Simulation summary

| Formula | Symmetry | System | Theory | Result | experimental value |
|---|---|---|---|---|---|
| tetragonal AgAl5Ta2 | P4/mmm | - | DFT-LDA | density of electronic states g(E) within roughly 0.2 eV on either side of the Fermi level 0.586 states/eV per atom | - |
| MoPd3Zn2 | P4/mmm | - | GGA-PBEsol | density of electronic states g(E) within roughly 0.2 eV on either side of the Fermi level 0.505 states/eV per atom; Voigt–Reuss–Hill shear modulus 82.04 GPa; E_Hill 215.8 GPa; elastic constant C11 339.7 GPa; elastic constant C12 92.48 GPa; elastic constant C13 162.8 GPa | - |
| γ′-AlNi3 | - | +2.4% (110) biaxial strain | r2SCAN+rVV10 | density of electronic states g(E) within roughly 0.2 eV on either side of the Fermi level 0.605 states/eV per atom; average v_F 3.002 10⁵ m/s; spin polarisation in the vicinity of the Fermi level -63.37 %; largest on-site spin moment 0.340 μ_B | unstrained AlNi3 (cubic Cu3Au type (L1_2), Pm-3m): ordered moment = 0.075 μB (for Ni, magnetisation) |
| monoclinic Al5Cu2 | C2/m | - | GGA-PBEsol | density of electronic states g(E) within roughly 0.2 eV on either side of the Fermi level 0.332 states/eV per atom | - |